monoclinic YScNb3C4 [Cm]
functional: r2SCAN meta-GGA
atomic volume: 13.6 Å^3/atom

tetragonal NiCu3Al [I4mm], at a pressure of 5 GPa
functional: EAM (force field)
remark: doubtful: it relaxed to a cell whose proportions differ from the given one's by over 8%
atomic volume: 12.3 Å^3/atom

tetragonal ZrSi3C2Ge2 [P-4m2]
functional: GFN1-xTB (tight binding)
remark: doubtful: it relaxed to a cell whose proportions differ from the given one's by over 8%
atomic volume: 16.2 Å^3/atom

Bi2InSe4Cl [C2/m]
functional: DFT (PBEsol)
atomic volume: 25.5 Å^3/atom

Ta2N [P-31m], -1.5% biaxial strain in the (0001) plane
functional: DFT (PBEsol)
atomic volume: 12.9 Å^3/atom

beta-As2Te3 [R-3m]
functional: r2SCAN+D4
atomic volume: 28.3 Å^3/atom
experimental value: As2Te3 (C2/m): volume 28.25 Å³/atom (diffraction)

AuAg2Sn4 [C2/m]
functional: PET-OMAD-S (machine-learned potential)
atomic volume: 22.6 Å^3/atom

trigonal SnSi5CGe5 [P3m1]
functional: GFN1-xTB (tight binding)
atomic volume: 21.6 Å^3/atom

orthorhombic Rb2O [Pnma]
functional: r2SCAN meta-GGA
atomic volume: 23.9 Å^3/atom
experimental value: Rb2O (Fm-3m): volume 25.52 Å³/atom (diffraction)

monoclinic In3Al3As4P2 [Cm], at a pressure of 2 GPa
functional: PET-MAD-S 1.6 (machine-learned potential)
atomic volume: 24.0 Å^3/atom

tetragonal NdCuSi [P4/nmm]
functional: r2SCAN meta-GGA
atomic volume: 20.0 Å^3/atom
experimental value: NdCuSi (P63/mmc): volume 20.01 Å³/atom (diffraction)

rhombohedral PbGe3Te4 [R3m], at a pressure of 1 GPa
functional: BEEF-vdW
atomic volume: 31.6 Å^3/atom